| Crystal | Space group | Method | Lattice parameter a [angstrom] | experiment |
|---|---|---|---|---|
| rock-salt CaSe | Fm-3m | GGA-PBE | 5.959 | a = 5.924 Å |